First-principles data

Within r2SCAN, S3 Zr2 [P-31c] is found to have a unit cell dimension a of 6.267 angstrom and a length of lattice vector c of 12.40 angstrom.
An In(Hg) center (site 2 of 2) in Cd3 Hg2 Se6 Zn1 [Pm] (substituted fraction x = 1/4) was studied in r2SCAN, where its unit cell dimension a equals 7.466 angstrom, its b-axis lattice constant equals 4.304 angstrom, its length of lattice vector c equals 10.58 angstrom, its mean dopant–neighbour distance over the 4 closest atoms equals 2.651 angstrom and its volume change per atom equals 1.303 %.
Zr substituting for Sc in Sc3Ir2CoSn3 [P-62m] (1 in 9) was studied in r2SCAN, where its unit cell dimension a equals 7.567 angstrom, its length of lattice vector c equals 3.278 angstrom, its mean dopant–neighbour distance over the 13 closest atoms equals 3.031 angstrom and its volume change per atom equals 0.149 %.
Al3 Ir3 Ta2 [P-4m2] was studied in PBEsol, where its unit cell dimension a equals 3.937 angstrom, its length of lattice vector c equals 7.728 angstrom, its density equals 14.13 g/cm³, its mean nearest-neighbor separation equals 2.679 angstrom and its average distance d_avg from Ir to the 12 nearest atoms equals 2.775 angstrom.
A Ga(Pt) center in Co1 O2 Pt1 [R-3m] (substituted fraction x = 1/7) was studied in r2SCAN, where its unit cell dimension a equals 2.814 angstrom, its length of lattice vector c equals 17.86 angstrom, its mean dopant–neighbour distance over the 2 closest atoms equals 2.021 angstrom and its volume change per atom equals -0.153 %.
Within PBEsol, a Sn(Ga) center (4-fold site) in Bi1 Ga3 Pt4 Sr2 [C222] (substituted fraction x = 1/9) is found to have a unit cell dimension a of 6.400 angstrom, a b-axis lattice constant of 6.353 angstrom, a length of lattice vector c of 10.34 angstrom, a mean dopant–neighbour distance over the 4 closest atoms of 2.794 angstrom and a volume change per atom of 1.261 %.
Within r2SCAN, Co1 W2 [I4/mcm] is found to have a unit cell dimension a of 5.943 angstrom, a length of lattice vector c of 4.746 angstrom, a density of 16.90 g/cm³, a mean nearest-neighbor separation of 2.477 angstrom and a minimum interatomic distance of 2.373 angstrom.
Within r2SCAN, As substituting for Ge (4-fold site) in Sr2Ir4InGe3 [C222] (1 in 9) is found to have a unit cell dimension a of 6.088 angstrom, a b-axis lattice constant of 6.092 angstrom, a length of lattice vector c of 10.52 angstrom, a mean dopant–neighbour distance over the 4 closest atoms of 2.614 angstrom and a volume change per atom of 0.070 %.
Ba1 S1 [P6_3/mmc] was studied in HSE06, where its unit cell dimension a equals 4.394 angstrom, its length of lattice vector c equals 7.730 angstrom, its density equals 4.352 g/cm³, its mean nearest-neighbor separation equals 3.189 angstrom and its average distance d_avg from Ba to the 6 nearest atoms equals 3.189 angstrom. Measurements on Ba1 S1 (cubic, Fm-3m) find a density of 4.3 g/cm³ (293 K).
Within r2SCAN, a Pd(Ag) center (site 4 of 9) in Ag9 Au3 Sn4 [P3m1] (Pd doping level: 11.1%) is found to have a unit cell dimension a of 3.075 angstrom, a length of lattice vector c of 37.70 angstrom, a mean dopant–neighbour distance over the 12 closest atoms of 2.925 angstrom and a volume change per atom of -1.188 %.
A Pb(Tl) center in Cd1 Rb1 Se2 Tl1 [C2/m] (Pb doping level: 25%) was studied in r2SCAN, where its unit cell dimension a equals 17.61 angstrom, its b-axis lattice constant equals 4.408 angstrom, its length of lattice vector c equals 9.868 angstrom, its mean dopant–neighbour distance over the 3 closest atoms equals 2.910 angstrom and its volume change per atom equals -2.806 %.
Within r2SCAN, LuSi2NbO8 [I-4] is found to have a unit cell dimension a of 4.713 angstrom and a length of lattice vector c of 10.58 angstrom.
Within r2SCAN, Te1 Zr3 [P4/mmm] is found to have a unit cell dimension a of 3.744 angstrom, a length of lattice vector c of 6.430 angstrom, a density of 7.393 g/cm³, a mean nearest-neighbor separation of 3.086 angstrom and a minimum interatomic distance of 3.074 angstrom.
Ca substituting for K in CsKIn2Pb2 [P4mm] (1 in 4) was studied in r2SCAN, where its unit cell dimension a equals 4.997 angstrom, its length of lattice vector c equals 9.285 angstrom, its mean dopant–neighbour distance over the 8 closest atoms equals 3.352 angstrom and its volume change per atom equals 0.320 %.
A Re(Fe) center (next to 8 Fe) in Al1 Fe3 [Fm-3m] (substituted fraction x = 1/24) was studied in r2SCAN, where its unit cell dimension a equals 5.803 angstrom, its mean dopant–neighbour distance over the 8 closest atoms equals 2.559 angstrom and its volume change per atom equals 0.893 %.
A Ni(Co) center in Co2 Ge1 Pt2 Si1 [P4mm] (Ni doping level: 25%) was studied in r2SCAN, where its unit cell dimension a equals 3.596 angstrom, its length of lattice vector c equals 6.051 angstrom, its mean dopant–neighbour distance over the 12 closest atoms equals 2.567 angstrom and its volume change per atom equals -0.972 %.
A Si(B) center in Al1 B1 N1 P1 [P3m1] (substituted fraction x = 1/9) was studied in r2SCAN, where its unit cell dimension a equals 3.177 angstrom, its length of lattice vector c equals 5.359 angstrom, its mean nearest-neighbor distance dNN of the dopant site equals 1.778 angstrom and its volume change per atom equals 2.259 %.
A Sb(Ag) center in Ag1 Ba2 O3 [Immm] (substituted fraction x = 1/5) was studied in r2SCAN, where its unit cell dimension a equals 3.784 angstrom, its b-axis lattice constant equals 4.340 angstrom, its length of lattice vector c equals 13.52 angstrom, its mean dopant–neighbour distance over the 4 closest atoms equals 2.057 angstrom and its volume change per atom equals 1.776 %.
Pd substituting for Co in Heusler FeCo2Ge [Fm-3m] (1 in 16) was studied in r2SCAN, where its unit cell dimension a equals 5.746 angstrom, its mean dopant–neighbour distance over the 8 closest atoms equals 2.565 angstrom and its volume change per atom equals 2.231 %.
A Si(Ge) center (site 1 of 3) in BaSi2-type BaGe2 (substituted fraction x = 1/32) was studied in r2SCAN, where its unit cell dimension a equals 9.167 angstrom, its b-axis lattice constant equals 6.843 angstrom, its length of lattice vector c equals 11.70 angstrom, its mean dopant–neighbour distance over the 3 closest atoms equals 2.473 angstrom and its volume change per atom equals -0.112 %.
A vanadium atom occupying a Cr lattice site (site 2 of 2) in Ag1 Cr2 O8 Sc1 [I-4m2] (substituted fraction x = 1/6) was studied in r2SCAN, where its unit cell dimension a equals 6.922 angstrom, its length of lattice vector c equals 6.149 angstrom, its mean dopant–neighbour distance over the 4 closest atoms equals 1.719 angstrom and its volume change per atom equals -0.466 %.
Within r2SCAN, a Sc(Th) center in I6 Sn1 Th1 [P-31c] (substituted fraction x = 1/4) is found to have a unit cell dimension a of 7.582 angstrom, a length of lattice vector c of 14.00 angstrom, a mean dopant–neighbour distance over the 6 closest atoms of 2.903 angstrom and a volume change per atom of -3.843 %.
Within r2SCAN, Cs2 S4 Zn3 [Ibam] is found to have a unit cell dimension a of 5.830 angstrom, a b-axis lattice constant of 11.35 angstrom and a length of lattice vector c of 14.01 angstrom.
A Zn(In) center (site 1 of 4) in Ga3 In4 Sb7 [Cm] (substituted fraction x = 1/12) was studied in r2SCAN, where its unit cell dimension a equals 7.770 angstrom, its b-axis lattice constant equals 4.488 angstrom, its length of lattice vector c equals 25.83 angstrom, its mean dopant–neighbour distance over the 4 closest atoms equals 2.623 angstrom and its volume change per atom equals -1.549 %.
Within rVV10, BiSb2GaTe6 [P1] (remark: doubtful: the cell's symmetry or starting geometry may have kept it from a lower structure) is found to have a unit cell dimension a of 4.332 angstrom, a b-axis lattice constant of 7.543 angstrom and a length of lattice vector c of 10.51 angstrom.
Within PBEsol, Sb substituting for Sn (site 1 of 3) in Pb4Sn3S5Se2 [Cm] (1 in 9) is found to have a unit cell dimension a of 7.194 angstrom, a b-axis lattice constant of 4.118 angstrom, a length of lattice vector c of 24.26 angstrom, a mean dopant–neighbour distance over the 6 closest atoms of 2.841 angstrom and a volume change per atom of -0.131 %.
C6 Mn2 N6 Ru1 [P-31m] was studied in r2SCAN, where its unit cell dimension a equals 6.022 angstrom and its length of lattice vector c equals 6.743 angstrom.
Within r2SCAN, a Bi(Se) center in Cu3 Sb1 Se4 [P-43m] (substituted fraction x = 1/16) is found to have a unit cell dimension a of 5.692 angstrom, a mean dopant–neighbour distance over the 4 closest atoms of 2.710 angstrom and a volume change per atom of 1.786 %.
Within r2SCAN, Mg1 O3 Zn2 [I4/mmm] is found to have a unit cell dimension a of 3.007 angstrom and a length of lattice vector c of 12.73 angstrom.
Within r2SCAN, a S(P) center (site 2 of 2) in Al7 As3 P4 [R3] (substituted fraction x = 1/12) is found to have a unit cell dimension a of 10.39 angstrom, a length of lattice vector c of 9.628 angstrom, a mean dopant–neighbour distance over the 4 closest atoms of 2.446 angstrom and a volume change per atom of -0.442 %.
GeS2 [P42/nmc] was studied in r2SCAN+D3(BJ), where its unit cell dimension a equals 3.474 angstrom and its length of lattice vector c equals 10.98 angstrom. In experiments on GeS2 (P42/nmc), a = 3.469, c = 10.975 Å (powder, Rietveld refinement).
Ga3 Sc5 [C2/m] was studied in PBEsol, where its unit cell dimension a equals 7.990 angstrom, its b-axis lattice constant equals 13.84 angstrom and its length of lattice vector c equals 5.865 angstrom.